## CSi3O8 [C2/m, No. 12]
r2SCAN results
orientationally averaged effective hole mass (harmonic average): 1.520 mₑ

## HfZrS2Se2, sheet, +1% biaxial strain in its plane
HSE03 results
calculated lowest direct band-gap energy E_dir: 1.400 eV

## ordered PbHf0.5Zr0.5O3 [P4/mmm, No. 123]
PBE results
lattice parameter a: 4.169 angstrom
c-axis length: 8.342 angstrom
theoretical density: 8.932 g/cm3
mean distance to the closest neighbouring atom: 2.252 angstrom

## cubic perovskite RbZnF3 [Pm-3m], -1% biaxial strain in the (110) plane
PBE+D3 results
electron effective mass: 0.46 mₑ

## Ni3Fe3Sn2 [P-6m2]
PBEsol results
theoretical density: 9.400 g/cm3
mean distance to the closest neighbouring atom: 2.514 angstrom
lattice parameter a: 5.256 angstrom
c-axis length: 4.289 angstrom
mean distance between the nickel site and the 12 closest atoms: 2.618 angstrom

## ordered PbSi0.5Ge1.5 [P3m1, No. 156]
PET-OMat-S (machine-learned potential) results
mean atomic volume: 29 Å^3/atom

## ordered MoS0.5Se1.5, isolated sheet, biaxially strained in plane by +1.5%
PBE results
orientationally averaged effective hole mass (harmonic average): 2.901 mₑ

## paraelectric LiNbO3 [R-3c]
mBJ results
calculated electronic band gap: 3.4 eV
observed: LiNbO3 (R3c): band gap 3.95 eV (optical absorption)

## NbMoSn2S8 [Pmm2, No. 25], (010)-plane biaxial strain: +2.25%
SCAN results
density of electronic states g(E) within roughly 0.4 eV on either side of the Fermi level: 0.376 states/eV per atom

## ordered AlAs0.5Sb0.5 [P-4m2, No. 115]
PBE results
lowest zone-centre optic mode frequency (negative when imaginary): 78.91 cm-1

## ordered Li2TiSi0.5Ge0.5O5 [P-4m2, No. 115]
r2SCAN results
calculated electronic band gap: 4.0 eV

## zinc blende GaBi [F-43m, No. 216], at p = 4 GPa
LDA results
remark: doubtful
density of electronic states g(E) within roughly 0.2 eV on either side of the Fermi level: 0.065 states/eV per atom

## TiPBr [P-6m2, No. 187], (0001)-plane biaxial strain: -0.75%
rVV10 results
lowest zone-centre optic mode frequency (negative when imaginary): 10.89 cm-1

## Mg4PTe2Br [Pmm2]
PET-MAD-S 1.6 (machine-learned potential) results
remark: without LO-TO splitting
top zone-centre optical mode: 396 cm-1

## CaNi2B2 [Fddd, No. 70]
PBE results
mean atomic volume: 13 Å^3/atom

## TiVO4, isolated sheet, uniaxial ΔL/L0 = -1.5% along the in-plane direction orthogonal to a shortest lattice vector
WC results
density of electronic states g(E) within roughly 0.2 eV on either side of the Fermi level: 0.598 states/eV per atom
spin polarization near the Fermi level: 99.99 %
highest spin magnetic moment among all atomic sites: 0.755 μB